DFT results

Within r2SCAN, manganese aluminum fluoride (MnAlF5) [Immm, No. 71] (biaxial ε_∥ = +1.6%, (100) plane) is found to have a mean atomic volume of 12 A^3/atom. Measurements on unstrained MnAlF5 (Cmcm) find a volume of 12.03 Å³/atom (diffraction).
BaHSBr [P63mc] was studied in PET-OMAD-S (machine-learned potential), where its enthalpy of formation equals -1.5 eV per atom.
Nb3Rh [Fm-3m] was studied in MS0, where its density of electronic states g(E) within roughly 0.2 eV on either side of the Fermi level equals 0.573 states/eV per atom and its avg. Fermi velocity v_F equals 3.850 10⁵ m/s.
Within r2SCAN, Ca4Sn2Te7Se [Pm, No. 6] is found to have an enthalpy of formation of -1.1 eV per atom.
Within PET-OMat-S+D3(BJ) (machine-learned potential), B7NSb6 [R3] is found to have an enthalpy of formation of 0.4 eV per atom.
AlInGa4P2As4 [C222, No. 21] was studied in PBEsol+D3, where its hole eff. mass (directional harmonic avg.) equals 0.163 m0.
tungsten mononitride [P63mc, No. 186] was studied in r2SCAN+SOC, where its enthalpy of formation equals -0.2 eV per atom. In experiments on WN (δ, WC-type, P-6m2), the formation enthalpy is -24.5 kJ/mol (298 K).
hafnium tin platinum selenide (HfSnPt2Se8) [P2/m, No. 10] ([100] axis strained uniaxially by +2.4%) was studied in HSE06+D3(BJ), where its mean atomic volume equals 22 A^3/atom.